First-principles data

AlGa3S2SeTe (P1) by r2SCAN+D3(BJ) -> volume 24.5 Å³ per atom
FeAl (Pm-3m), +2% uniaxial strain along [110], other dimensions held by HISS (remark: doubtful: the cells may be in different spin or electronic states, so their differences needn't come from the stated change) -> DOS within ~0.2 eV of EF 0.282 states/eV per atom, DOS spin polarization near EF -42.96 %, highest spin moment of any atom 2.664 μB [measured: unstrained FeAl (Pm-3m): ordered moment = 0 μB (for Fe)]
TaW3Se8 (P-6m2) by r2SCAN+rVV10 -> formation energy -0.67 eV atom⁻¹
NbS3Se3Sn2 (R3), external pressure of 4 GPa by DFT (r2SCAN) (remark: doubtful: the average over energy may be far from the value at the Fermi level itself, and can even change the other way) -> DOS within ~0.2 eV of EF 0.223 states/eV per atom
B2 AlIr (Pm-3m) by SCAN+rVV10 -> DOS within ~0.2 eV of EF 0.236 states/eV per atom
Co4CrGa3 (P4/mmm) by DFT (PBEsol) -> lattice parameter a 2.841 angstrom, lattice parameter c 11.29 angstrom, ρ_calc 9.057 g/cm^3, nearest-neighbor distance averaged over all atoms 2.446 angstrom
OPb (Pmn2_1) by DFT (LDA) (remark: doubtful) -> volume 17.6 Å³ per atom [measured: OPb (P4/nmm): volume = 19.68 Å³/atom (77 K, diffraction)]
BaHg4Sr2 (Immm), biaxially strained by -3% in the (001) plane by MS-B86bl -> DOS within ~0.2 eV of EF 0.749 states/eV per atom